DFT results

Q: What does EAM (force field) give for NiAuAg2 (R3m)?
A: The Voigt–Reuss–Hill shear modulus is 35.43 GPa, the aggregate Young's modulus Y (VRH) is 96.85 GPa, the elastic constant C11 is 186.7 GPa, the elastic constant C12 is 100.2 GPa, the elastic constant C13 is 83.43 GPa and the elastic constant C33 is 183.5 GPa.

Task: estimate the r2SCAN meta-GGA result for TiRh2NiB (P4/mmm).
Answer: net spin moment 0.18 μB per atom

Task: estimate the MACE-MPA-0 (machine-learned potential) result for Hg2AuCu (P4/mmm) (remark: doubtful: the cell and its end members may not have kept one structure).
Answer: formation energy referenced to the Pm-3m phases of Au3Cu and Hg3Cu 5.799 meV per atom

Q: What does AM05 give for RbKO (R-3m) (remark: doubtful)?
A: The hole eff. mass (directional harmonic avg.) is 3.123 m_0.

Q: What does HSE06+BSE give for CdB2O4 (Cccm) (+1.6% uniaxial strain along [100])?
A: The refractive index at λ = 589 nm from the Bethe–Salpeter equation is 1.880.

Q: What does PET-OMAD-S+D3(BJ) (machine-learned potential) give for Cd5SSe2Te2 (R3m)?
A: The Voigt–Reuss–Hill shear modulus is 13.44 GPa, the aggregate Young's modulus Y (VRH) is 37.11 GPa, the elastic constant C11 is 75.15 GPa, the elastic constant C12 is 42.11 GPa, the elastic constant C13 is 37.53 GPa and the elastic constant C33 is 82.83 GPa.

Q: What does vdW-DF3-opt2 give for NbV5 (Cmmm)?
A: The calculated energy band gap is 0.00 eV.

Q: What does PET-OMat-S (machine-learned potential) give for TaRu3Ge2 (P4/mmm) (-0.8% uniaxial strain along [001])?
A: The volume per atom is 14.6 Å^3/atom.

Q: What does PET-OMAD-S (machine-learned potential) give for WC-type VN (P-6m2)?
A: The volume per atom is 8.3 Å^3/atom.
When VN (Fm-3m) is measured, the volume is 8.79 Å³/atom (diffraction).

Task: estimate the r2SCAN meta-GGA result for CoGa2 (P4/mmm).
Answer: basal-plane resistivity due to electron-phonon scattering at 300 K 7.735 micro-ohm cm, 300 K lattice-scattering resistivity along c 16.23 micro-ohm cm, total EPC strength λ 0.360 and 300 K electron mean free path 12.43 nm

Q: What does GGA-PBEsol give for Ta4Cu3 (P6/mmm)?
A: The wavenumber of the lowest-lying optical phonon at the Brillouin zone centre (negative if imaginary) is 84.91 cm⁻¹.

Q: What does SevenNet-l3i5 (machine-learned potential) give for TaCr2N (Cmmm) (remark: doubtful: it relaxed to a cell whose proportions differ from the given one's by over 8%; without LO-TO splitting)?
A: The highest-frequency Γ mode without LO–TO splitting is 502 cm⁻¹.

Q: What does GGA-PBEsol give for CeAg2In (Fm-3m)?
A: The net spin moment is 0.17 μB per atom.

Task: estimate the GGA-PBEsol result for CuPt-ordered GaAs0.5Sb0.5 (R3m) (+3% biaxial strain in the (0001) plane, other dimensions held).
Answer: DOS within ~0.2 eV of E_F 0.049 states/eV per atom, strain energy 19.13 meV per atom and mean in-plane normal stress in the tension-positive convention 3.703 GPa

Task: estimate the PBEsol+DMFT result for MoS2 (P-6m2).
Answer: largest persistent d-electron local moment in the paramagnet 0.026 μ_B and largest equal-time local magnetic moment of any d shell 1.726 μ_B

Task: estimate the GGA-PBEsol result for TiTa2Mn (P4/mmm).
Answer: θ_D from the mean sound velocity 336.1 K

Q: What does HSE06 hybrid DFT give for PbGe4SiN8 (R3m)?
A: The calculated energy band gap is 1.99 eV.

Task: estimate the MS0 result for ordered InAs0.8Sb0.2 (I-4) (remark: doubtful: it includes the strain energy of another functional's geometry).
Answer: formation energy -0.23 eV per atom

Q: What does PBEsol0 give for Ag2HgSnS2Se2 (Fmm2) (+1.2% biaxial strain in the (001) plane)?
A: The calculated energy band gap is 1.09 eV.

Task: estimate the N12 result for KNa4CuO2Se (P4/mmm) (-3% uniaxial strain along [001]).
Answer: calculated smallest valence-to-conduction band gap at the same k-point 1.843 eV

Task: estimate the TASK result for InS (R-3m) (-2% biaxial strain in the (0001) plane).
Answer: calculated smallest valence-to-conduction band gap at the same k-point 2.278 eV
As measured, unstrained InS (Pnnm) has a smallest direct gap of 2.44 eV (single crystal, 300 K, optical measurements).

Task: estimate the PET-OMat-S (machine-learned potential) result for BaZn4Si3 (P4/mmm).
Answer: bulk modulus 64 GPa

Q: What does r2SCAN meta-GGA give for YCu2Sn (Fm-3m)?
A: The theoretical density is 7.771 g/cc, the average nearest-neighbor distance is 2.853 Å, the cell parameter a is 6.589 Å and the average Cu-site bond length (14 nearest neighbors) is 3.042 Å.

Task: estimate the DFT-LDA result for K2PbGeBr6 (R3) (remark: doubtful: it relaxed to a cell whose proportions differ from the given one's by over 8%; without LO-TO splitting).
Answer: highest-frequency Γ mode without LO–TO splitting 159 cm⁻¹